Al3GaIn2N6 (#157), uniaxially strained by +1.2% along [0001] by PBE => lattice parameter a 5.675 Å, c-axis length 5.423 Å, theoretical density 5.097 g/cc, mean distance to the closest neighbouring atom 1.959 Å, smallest first-neighbour distance of nitrogen 1.898 Å, maximum first-shell N–neighbour separation r_max 2.203 Å
Li2LuCl5 (I4/m) by LDA => lattice parameter a 8.066 Å, c-axis length 5.231 Å, theoretical density 3.572 g/cc, mean distance to the closest neighbouring atom 2.349 Å, smallest first-neighbour distance of chlorine 2.273 Å, maximum first-shell Cl–neighbour separation r_max 2.615 Å
WSnO5 (#6), +1.6% equibiaxial strain in (001) by PBEsol => lattice parameter a 3.851 Å, lattice constant b 3.826 Å, c-axis length 6.745 Å, theoretical density 6.502 g/cc, mean distance to the closest neighbouring atom 1.893 Å, smallest first-neighbour distance of oxygen 1.789 Å
FeMgO3 (#148), +4.5% equibiaxial strain in (0001) by PBE => lattice parameter a 5.177 Å, c-axis length 13.26 Å, theoretical density 4.149 g/cc, mean distance to the closest neighbouring atom 1.952 Å, smallest first-neighbour distance of oxygen 1.920 Å, maximum first-shell O–neighbour separation r_max 2.229 Å
Co3Ni3Sn4S4 (Cm), +1.6% biaxial strain in the (001) plane by PBEsol => lattice parameter a 9.363 Å, lattice constant b 5.408 Å, c-axis length 9.181 Å, theoretical density 7.282 g/cc, mean distance to the closest neighbouring atom 2.290 Å, smallest first-neighbour distance of nickel 2.153 Å
ZrLaBr2 (#160) by PBE+D3(BJ) => lattice parameter a 3.688 Å, c-axis length 29.36 Å, theoretical density 5.616 g/cc, mean distance to the closest neighbouring atom 2.912 Å, smallest first-neighbour distance of zirconium 2.784 Å, maximum first-shell Zr–neighbour separation r_max 2.784 Å
ordered Hf0.25Zr0.25Ti0.5O2 (#3) by PBE => lattice parameter a 5.511 Å, lattice constant b 5.525 Å, c-axis length 5.821 Å, theoretical density 5.231 g/cc, mean distance to the closest neighbouring atom 1.961 Å, β (conventional cell) 117.9 degrees
CrNaP2O7 (#4) by PBE+U => lattice parameter a 4.872 Å, lattice constant b 8.150 Å, c-axis length 7.142 Å, β (conventional cell) 106.8 degrees
Al2Co2O5 (#194) by PBE+U => lattice parameter a 3.125 Å, c-axis length 22.41 Å
cubic CsCdCl3 (Pm-3m) by PBE => lattice parameter a 5.315 Å, theoretical density 3.889 g/cc, mean distance to the closest neighbouring atom 2.878 Å [experiment: a = 5.2 Å (diffraction); CsCdCl3 (P63/mmc): density 3.96 g/cm³ (single crystal, measured density)]
NaAgClBr (R3m), +1% biaxial strain in the (0001) plane by PBE => lattice parameter a 4.185 Å, c-axis length 19.46 Å, theoretical density 4.156 g/cc, mean distance to the closest neighbouring atom 2.853 Å, smallest first-neighbour distance of bromine 2.870 Å, maximum first-shell Br–neighbour separation r_max 3.043 Å
ordered Zr0.2Ti0.8N (#71) by PBEsol => lattice parameter a 3.023 Å, lattice constant b 4.294 Å, c-axis length 15.16 Å, theoretical density 5.952 g/cc, mean distance to the closest neighbouring atom 2.109 Å, smallest first-neighbour distance of titanium 2.095 Å
Cr2MoSi6 (#21), +0.5% equibiaxial strain in (010) by PBEsol => lattice parameter a 4.494 Å, lattice constant b 7.685 Å, c-axis length 6.438 Å, theoretical density 5.504 g/cc, mean distance to the closest neighbouring atom 2.475 Å, smallest first-neighbour distance of chromium 2.455 Å
ordered W0.5Mo0.5Se2 (#59), uniaxially strained by -1.5% along [001] by PBE+D3(BJ) => lattice parameter a 3.289 Å, lattice constant b 12.79 Å, c-axis length 5.595 Å, theoretical density 8.408 g/cc, mean distance to the closest neighbouring atom 2.519 Å, smallest first-neighbour distance of tungsten 2.518 Å
SnPdAg2 (#6), +1% equibiaxial strain in (001) by PBE => lattice parameter a 5.273 Å, lattice constant b 4.796 Å, c-axis length 5.826 Å, theoretical density 9.938 g/cc, mean distance to the closest neighbouring atom 2.875 Å, smallest first-neighbour distance of palladium 2.829 Å
Si6CGe5 (#156), +1.5% equibiaxial strain in (0001) by PBEsol => lattice parameter a 3.863 Å, c-axis length 18.60 Å, theoretical density 3.756 g/cc, mean distance to the closest neighbouring atom 2.293 Å, smallest first-neighbour distance of silicon 1.897 Å, maximum first-shell Si–neighbour separation r_max 2.403 Å
ordered Sn0.25Ge0.625Si0.125 (#6), uniaxially strained by +4.5% along [100] by PBEsol => lattice parameter a 7.501 Å, lattice constant b 4.087 Å, c-axis length 13.47 Å, theoretical density 5.054 g/cc, mean distance to the closest neighbouring atom 2.510 Å, smallest first-neighbour distance of germanium 2.461 Å
WCrGe2Si2 (Amm2) by PBE => lattice parameter a 4.570 Å, lattice constant b 4.574 Å, c-axis length 7.961 Å, theoretical density 8.727 g/cc, mean distance to the closest neighbouring atom 2.590 Å, smallest first-neighbour distance of tungsten 2.603 Å
Bi2ZrWO8 (C2), +2.4% biaxial strain in the (010) plane by PBEsol => lattice parameter a 7.275 Å, lattice constant b 10.98 Å, c-axis length 5.247 Å, theoretical density 8.359 g/cc, mean distance to the closest neighbouring atom 2.017 Å, smallest first-neighbour distance of zirconium 2.018 Å
InFe2P (#4), -0.8% equibiaxial strain in (100) by PBEsol => lattice parameter a 4.577 Å, lattice constant b 4.664 Å, c-axis length 5.052 Å, theoretical density 7.955 g/cc, mean distance to the closest neighbouring atom 2.271 Å, smallest first-neighbour distance of iron 2.157 Å
Ta4Co4Si7 (#139) by PBE => lattice parameter a 12.55 Å, c-axis length 4.970 Å [experiment: a = 12.524, c = 4.962 Å (Co4Zr4Ge7 type)]
Ag6ZnSn (Pmm2) by PBEsol => lattice parameter a 4.674 Å, lattice constant b 5.827 Å, c-axis length 5.012 Å, theoretical density 10.11 g/cc, mean distance to the closest neighbouring atom 2.842 Å, smallest first-neighbour distance of silver 2.813 Å
PbSn2Si5 (#35) by r2SCAN => lattice parameter a 8.246 Å, lattice constant b 8.364 Å, c-axis length 5.933 Å, theoretical density 4.748 g/cc, mean distance to the closest neighbouring atom 2.490 Å, smallest first-neighbour distance of lead 2.621 Å
CdZnO2 (P3m1), +1% uniaxial strain along [0001] by PBEsol => lattice parameter a 3.359 Å, c-axis length 5.687 Å, theoretical density 6.269 g/cc, mean distance to the closest neighbouring atom 2.018 Å, smallest first-neighbour distance of zinc 1.940 Å, maximum first-shell Zn–neighbour separation r_max 2.029 Å